Simulation summary

Task: estimate the GGA-PBEsol result for substitutional In on the Sn site (next to 1 Ge and 3 Sn) in Ge3 Sn2 (No. 8) (25% In-doped).
Answer: density of states within about 0.4 eV of the Fermi level 0.180 states/eV per atom

Task: estimate the DFT-LDA result for the Ga1 In1 S3 (001) surface (No. 12) (slab thickness = 14.0 Å).
Answer: work function 5.71 eV

Q: What does PBE+D3(BJ) give for a 2D sheet of Bi1 Sb1 Se1 Te2 (No. 12) (1L)?
A: The energy of formation is -0.16 eV/atom.

Task: estimate the GGA-PBEsol result for substitutional B on the C site in C1 Hf1 N1 Ti1 (No. 160) (1-in-7 replacement).
Answer: density of states within about 0.4 eV of the Fermi level 0.283 states/eV per atom

Task: estimate the DFT-LDA result for a neutral Al monovacancy in Al1 C2 In1 Ti4 (No. 187) (biaxial ε∥ = -1.5% on (0001), 32 atoms/cell).
Answer: density of states within about 0.4 eV of the Fermi level 0.519 states/eV per atom

Q: What does r²SCAN give for Sn substituting for Sb in Al3As2Sb (I-4m2) (1 in 5) (remark: doubtful: it includes the strain energy of another functional's geometry)?
A: The substitution energy is 1.62 eV.

Q: What does HSE06@PBE give for the As2 Ga3 Sb1 (010) surface (No. 9) (slab thickness = 10.7 Å)?
A: The calculated smallest direct gap is 1.398 eV.

Q: What does SevenNet-0 (machine-learned potential) give for a neutral Sn monovacancy (6-fold site) in O3 S1 Sn2 (No. 166) (24-atom host supercell, chemical potentials taken from the elemental phases)?
A: The defect formation energy is 7.34 eV.

Task: estimate the HSE06@PBE result for the Cd1 Hg1 S2 (11-20) surface (No. 160) (slab thickness = 4.1 Å).
Answer: calculated band gap 2.49 eV

Task: estimate the GGA-PBE result for B4 Nb2 Sc1 V1 (No. 38).
Answer: lattice constant a 6.218 Å, lattice constant b 3.307 Å, lattice constant c 8.720 Å, density 6.019 g/cm³, mean distance to the nearest neighbour 2.100 Å and shortest distance between two atoms 1.793 Å

Q: What does r²SCAN give for the Cd2 S4 Se1 Zn3 (11-20) surface (No. 160) (slab thickness = 7.9 Å)?
A: The electron affinity is 3.81 eV.

Task: estimate the DFT-LDA result for the V1 W3 (010) surface (No. 65) (slab thickness = 6.7 Å).
Answer: calculated band gap 0.00 eV

Task: estimate the GGA-PBE result for the (10-10) surface of RhPt (R-3m) (3.9 Å film).
Answer: density of states within about 0.2 eV of the Fermi level 1.915 states/eV per atom

Task: estimate the PBE+D3 result for the (100) surface of Al2BP3 (I-4m2) (7.2 Å film) (remark: doubtful: it includes the strain energy of another functional's geometry).
Answer: surface energy 1.09 J/m2

Task: estimate the r²SCAN result for a neutral Nb-on-Y antisite defect (site 2 of 2) in Nb1 O8 Ta1 Y2 (No. 5) (24-atom host supercell).
Answer: net spin moment of the cell 2 μB and largest spin moment on one atom 1.409 μB

Q: What does GGA-PBEsol give for a neutral Si monovacancy (next to 2 Ge and 2 Si) in Ge1 Si2 (No. 12) (36-atom supercell under -3% (001) biaxial strain ({311} of the parent cubic lattice))?
A: The mean outward shift of the defect site's first shell of neighbours is -0.374 Å and the largest shift of a host atom is 0.629 Å.

Task: estimate the r2SCAN+rVV10 result for a neutral Al monovacancy (next to 8 Al, 2 Mo and 2 Ti) in Al6 Mo1 Ti1 (No. 12) (24-atom host supercell, chemical potentials taken from the elemental phases).
Answer: defect formation energy 1.98 eV

Task: estimate the PET-OMat-S (machine-learned potential) result for Al2 B1 In3 P3 Sb3 (No. 157).
Answer: volume 26.1 Å³/atom

Q: What does GGA-PBEsol give for a neutral As monovacancy in As4 Ta5 (No. 87) (27-atom host supercell)?
A: The density of states within about 0.4 eV of the Fermi level is 0.395 states/eV per atom.

Measurements on bulk SnS2 (4-layer polytype, P63mc) find a band gap of 2.22 eV (optical absorption).
Task: estimate the HSE06@PBE result for a 2D sheet of 4H-SnS2 (1L).
Answer: calculated band gap 2.39 eV

Q: What does DFT-LDA give for the (100) surface of HfO2 (P42/nmc) (7.2 Å film) (remark: doubtful: it includes the strain energy of another functional's geometry)?
A: The surface energy is 1.45 J/m2.

Task: estimate the HSE result for the Al1 Ga1 In1 Sb3 (11-20) surface (No. 156) (slab thickness = 4.4 Å).
Answer: ionization energy 5.34 eV

Task: estimate the DFT-LDA result for Al1 N2 Sc1 (No. 156) (remark: doubtful: it includes the strain energy of another functional's geometry).
Answer: energy of formation -1.76 eV/atom

Q: What does GGA-PBEsol give for Ge2 Hf3 O16 Si1 Sn2 (No. 25)?
A: The calculated band gap is 1.81 eV.

Q: What does r2SCAN+D3(BJ)-ATM give for a neutral O monovacancy (3-fold site) in Hf1 O6 Sn1 Sr2 (No. 12) (30-atom host supercell)?
A: The calculated widest gap near the Fermi level is 3.470 eV and the calculated gap between filled and empty levels is 3.470 eV.

Task: estimate the PBE+D3(BJ) result for a 2D sheet of As (No. 64) (1L).
Answer: cleavage energy 0.62 J/m2

Q: What does r²SCAN give for Si substituting for Ga (site 1 of 2) in Ga2AlAs3 (P3m1) (1 in 8)?
A: The substitution energy is 1.68 eV.

Q: What does GGA-PBE give for a neutral C vacancy in CaSc2CO2 (I4/mmm) (30-atom cell, from the pure elements)?
A: The defect formation energy is 1.39 eV.

Q: What does r²SCAN give for Mo1 O6 W1 (No. 103)?
A: The lattice constant a is 5.196 Å and the lattice constant c is 8.035 Å.

Q: What does optB88-vdW give for Fe1 Ga15 Se16 (No. 156)?
A: The largest spin moment on one atom is 2.886 μB.

Task: estimate the GGA-PBE result for P on a lattice site in a sheet of C (1-in-32 replacement).
Answer: net spin moment of the cell 1 μB

Task: estimate the MS2 result for Al1 Br2 Cl4 Sc1 (No. 2) (remark: doubtful: it includes the strain energy of another functional's geometry).
Answer: energy of formation -1.74 eV/atom